Crystal, Symmetry, Case, Functional, Remark, Result, measured
KHfO3(001) slab, "C2/c, no. 15", d_slab = 8.3 Å, DFT (r2SCAN), -, computed direct band gap 3.519 eV, -
InGa4NAs4, "Cm, no. 8", -, HISS, -, computed maximum gap around the Fermi energy 0.487 eV; computed energy gap between occupied and unoccupied states 0.487 eV, -
BaZnO2(100) slab, "Pna21, no. 33", d_slab = 12.6 Å, DFT (r2SCAN), -, computed direct band gap 2.183 eV, -
CaLaZnIn, -, "(110) slab, film thickness ~8 Å", DFT (PBEsol), -, WF 3.4 eV, -
TaNb2Ru5, "Pbam, no. 55", "Zr(Ta), sublattice concentration 1/4", r2SCAN+SOC, doubtful: it includes the strain energy of another functional's geometry, substitutional energy 0.3 eV, -
La4CuZn(110) slab, "P4/mmm, no. 123", d_slab = 7.9 Å, MACE-MPA-0 (machine-learned potential), -, surface energy γ 0.7 J/m2, -
Ni2AuCu(110) slab, "P4mm, no. 99", d_slab = 7.7 Å, WC, doubtful: it includes the strain energy of another functional's geometry, surface energy γ 2.1 J/m2, -
MgCdZn6S8, P-42m, "Bi substituting for Zn (site 1 of 3), 1 in 12", DFT (r2SCAN), -, substitutional energy 3.6 eV, -
MnVSb2O8, "Cmmm, no. 65", -, SevenNet-l3i5 (machine-learned potential), -, cell volume per atom 12 Å^3/atom, -
La2ScGe2, -, "(100) film, about 8 Å thick (on the ordered crystal's own axes), with Lu for the outermost La", optB88-vdW, -, density of electronic states g(E) within roughly 0.2 eV on either side of the Fermi level 1.196 states/eV per atom, -
ZrTi5, P-62m, "(10-10) surface, 13.3 Å film", EAM (force field), -, surface energy γ 1.5 J/m2, -
PrRuGe(100) slab, "P4/nmm, no. 129", d_slab = 4.2 Å, PBEsol+DMFT, -, largest local d moment surviving at long times in the paramagnet 0.164 Bohr magnetons; maximum instantaneous local moment of a d shell 1.482 Bohr magnetons; m*/m_band 1.102, -
Ni6In2C, "P4/mmm, no. 123", "N(i)^{0}, 36-atom supercell, elemental reference states", hybrid DFT (HSE06), doubtful: it includes the strain energy of another functional's geometry, E_form 2.1 eV, -
Fe3Pt2Pd, -, "(101) slab, film thickness ca. 10 Å, Miller indices {301} in the underlying tetragonal lattice, Mn substitution at the outermost Pt positions", DFT (r2SCAN), -, density of electronic states g(E) within roughly 0.2 eV on either side of the Fermi level 0.647 states/eV per atom; spin polarisation near the Fermi level -54.89 %; highest spin magnetic moment among all atomic sites 4.067 Bohr magnetons, -
Rb2BaCd2Se4, "C2/m, no. 12", -, DFT (PBEsol), -, me* 0.21 m₀, -
hexagonal Mn3Ge, P63/mmc, -, DFT (LDA), -, net magnetization 1.6 Bohr magnetons per atom, "Mn3Ge (D0_22, I4/mmm): saturation moment per atom 0.23 μB (298 K, composition Mn3.4Ge)"
Mg3IrCu2, P-3m1, "(10-10) surface, 11.4 Å film", DFT (LDA), doubtful: it includes the strain energy of another functional's geometry, surface energy γ 1.6 J/m2, -
CsAc2F7, Cmmm, "(100) surface, 3.9 Å film", hybrid DFT (HSE06), -, surface energy γ 0.4 J/m2, -
RuIr2Co, "I4/mmm, no. 139", -, DFT (PBEsol), -, bulk modulus 332 GPa, -
Na2Ca2C3O9, "Amm2, no. 38", -, hybrid DFT (HSE06), -, lattice parameter a 4.953 angstrom; b lattice parameter 11.04 angstrom; unit-cell parameter c 7.151 angstrom, "a = 4.972, b = 11.068, c = 7.127 Å (293 K, diffraction, on the paper's own axes)"
CuHg2BS4(100) slab, "I-4, no. 82", d_slab = 13.6 Å, HSE12+SOC, -, computed band gap Eg 1.5 eV, -
Sc5Pt4Ga, "P4/mmm, no. 123", "Sc(Pt)^{0} (site 2 of 2), 40-atom simulation cell", DFT (r2SCAN), -, density of electronic states g(E) within roughly 0.4 eV on either side of the Fermi level 0.588 states/eV per atom, -
BeCu2SnTe4, "I-4, no. 82", -, hybrid DFT (HSE06), -, computed maximum gap around the Fermi energy 0.911 eV; computed energy gap between occupied and unoccupied states 0.911 eV, -
Ti2Al, "I4/mmm, no. 139", "v(Al)^{0}, 27-atom simulation cell", vdW-DF3-opt2, -, density of electronic states g(E) within roughly 0.4 eV on either side of the Fermi level 0.914 states/eV per atom, -